WZr2HfI12 (#166) / DFT-PBEsol / computed band gap: 0.00 eV
MoO3, sheet, -1.6% biaxial strain in its plane / DFT-PBE / ionization potential: 8.39 eV
Cs2CdPbBr6 (Fm-3m), +2% biaxial strain in the (001) plane / LAK / mean electron mass: 0.30 electron masses
CdZnTe2 (P3m1), at 3 GPa / DFT-PBE / lowest optical phonon at the zone centre (negative if imaginary): 51.56 cm⁻¹
MoReS4, sheet / DFT-r2SCAN / density of states within about 0.2 eV of the Fermi level: 0.483 states/eV per atom
ordered Cd0.5Mg0.5Ga2O4 (#216) / MACE-MPA-0 (machine-learned potential) / bulk modulus: 155 GPa
InAg2Sb (#51) / MACE-MPA-0 (machine-learned potential) / energy of formation: 0.02 eV per atom
Pd2Ru3Ge2Si3 (#65), at 3 gigapascals / r²SCAN+D3(BJ) / volume: 13.1 Å³ per atom
AlGa2NAs2 (#156) / DFT-PBE / density of states within about 0.2 eV of the Fermi level: 0.105 states/eV per atom
HfPdS4 (P2/m) / vdW-DF-C09 / energy of formation: -1.16 eV per atom
Ti2O3 (#167) / DFT (LDA) (remark: doubtful) / density of states within about 0.2 eV of the Fermi level: 0.400 states/eV per atom
HfTiN (Cmmm) / DFT (LDA) / density of states within about 0.2 eV of the Fermi level: 0.471 states/eV per atom
CaF2-type CoSi2, at 6 gigapascals / GFN1-xTB (tight binding) / volume: 13.3 Å³ per atom [experiment: CoSi2 (Fm-3m) at ambient pressure: volume 12.87 Å³/atom (diffraction)]
ordered LiTa0.5Nb0.5S3 (#146), (0001)-plane biaxial strain: +1% / DFT-PBE (remark: doubtful) / mean electronic relative permittivity: 14.21 / long-wavelength refractive index (mean over directions): 3.770
ScKO2 (P63/mmc), at 1.5 GPa / DFT-PBE / computed band gap: 1.18 eV
MgZnNF (P-6m2), -2% biaxial strain in the (0001) plane / DFT-PBEsol / lowest optical phonon at the zone centre (negative if imaginary): 135.1 cm⁻¹
MnCaC2O6 (#148) / MACE-MPA-0 (machine-learned potential) / volume: 11.8 Å³ per atom
ordered Sn0.1Ge0.7Si0.2 (#160), (0001)-plane biaxial strain: -2% / DFT-PBE / strain normal to the (0001) plane: 0.951 %
RbAsF6 (#148) / DFT (LDA) (remark: doubtful: it includes the strain energy of another functional's geometry) / energy of formation: -2.64 eV per atom
wurtzite GaN (P63mc) / mBJ / computed smallest direct gap: 3.122 eV [experiment: band gap 3.42 eV (direct)]
HfTiO4 (Pnc2), -2.4% biaxial strain in the (001) plane / DFT-PBE / longest distance from O to its first shell of neighbours: 2.254 Å / strain normal to the (001) plane: 2.798 %
SnC3O8 (Cmmm) / DFT-PBEsol / volume: 9.2 Å³ per atom
half-Heusler PdScSb / rev-vdW-DF2 (remark: doubtful: the gap is so narrow that the bands may be inverted) / mean electron mass: 0.83 electron masses
t-HfO2, (100)-plane biaxial strain: -1.2% / GLLB-SC / computed band gap: 7.71 eV [experiment: unstrained HfO2 (monoclinic, P21/c): band gap 6.0 eV (approximate)]
pyrochlore Mn2Y2O7, (001)-plane biaxial strain: -0.75% / SevenNet-l3i5 (machine-learned potential) / volume: 11.5 Å³ per atom [experiment: unstrained Mn2Y2O7 (Fd-3m): volume 11.06 Å³/atom (298 K, diffraction)]
SnGeSb4Te8 (Cm), +2% uniaxial strain along [001], other dimensions held / DFT-PBE / energy relative to the unstrained cell: 2.156 meV/atom / uniaxial stress, positive in tension: 0.939 GPa
AlBN2 (#146) / PBE+D3(BJ) / mean electron mass: 0.50 electron masses
Mn2K2RbF7 (#139), (001)-plane biaxial strain: +1% / vdW-DF (remark: not the ground state) / net moment: 0.83 μB per atom
LiNa2S3 (#38), (001)-plane biaxial strain: +1% / DFT-r2SCAN / hole mass (harmonic mean over directions): 0.887 m_e
GeS, two-dimensional structure / rev-vdW-DF2 / electron affinity: 3.51 eV
PbSr (#63), uniaxial strain ε = +2% along [100] / LAK / computed band gap: 0.00 eV
CdGeCO (#160) / DFT-PBE / density of states within about 0.2 eV of the Fermi level: 0.452 states/eV per atom / mean Fermi velocity: 3.120 10⁵ m/s